ZrPtS4 (P2/m), +1.5% uniaxial strain along [010] by HSE03 => calculated band gap 1.01 eV
Cu (Fm-3m) by rVV10 => volume 12.2 Å³ per atom [measured: volume 11.81 Å³/atom (diffraction)]
KLaHf<sub>2</sub>O<sub>6</sub> (potassium lanthanum hafnium oxide) (Amm2) by r²SCAN => hole mass (harmonic mean over directions) 1.367 m_e
ordered Sc<sub>0.8</sub>In<sub>0.2</sub>N (R-3m), +0.75% uniaxial strain along [11-20] by GGA-PBEsol => hole mass (harmonic mean over directions) 0.382 m_e, energy relative to the unstrained cell 0.684 meV/atom, uniaxial stress, positive in tension 2.717 GPa
ordered Sc<sub>0.5</sub>Al<sub>0.5</sub>N (R3m), +0.75% biaxial strain in the (10-10) plane by GGA-PBEsol (remark: without LO-TO splitting) => top optical phonon 676 cm⁻¹
Mn-Sn compound Mn<sub>3</sub>Sn (I4/mmm), +1.2% biaxial strain in the (001) plane by GGA-PBE => density of states within about 0.2 eV of the Fermi level 0.599 states/eV per atom, mean Fermi velocity 2.699 10⁵ m/s, spin polarisation near the Fermi level -67.08 %, largest spin moment on one atom 3.149 μB [measured: unstrained Mn3Sn (phase not stated): ordered moment 3 μB (for Mn, approximate, non-collinear 120 degree order)]
InGaAlAs3 (Imm2) by HSE06@PBE => calculated band gap 0.95 eV
ZrGeO4 (P4/nbm) by rigid-ion Morse (force field) (remark: without LO-TO splitting) => top optical phonon 942 cm⁻¹ [measured: ZrGeO4 (I41/a): highest zone-centre phonon 802 cm⁻¹ (powder, Raman spectroscopy)]
ordered InP<sub>0.2</sub>As<sub>0.4</sub>Sb<sub>0.4</sub> (R3m), +1% biaxial strain in the (0001) plane by GGA-PBE => strain normal to the (0001) plane -0.567 %
CoNiB (cobalt nickel boride) (Ima2) by GGA-PBE => lattice constant a 4.209 Å, lattice constant b 4.974 Å, lattice constant c 4.978 Å, density 8.187 g/cm³, mean distance to the nearest neighbour 2.116 Å, shortest distance from Ni to its first shell of neighbours 2.126 Å
ordered Cs<sub>0.5</sub>Li<sub>0.5</sub>Se (P6<sub>3</sub>/mmc) by PET-OMat-S (machine-learned potential) => volume 33.2 Å³ per atom
TiBiLaScO<sub>6</sub> (R3) by BLYP => density of states within about 0.2 eV of the Fermi level 0.298 states/eV per atom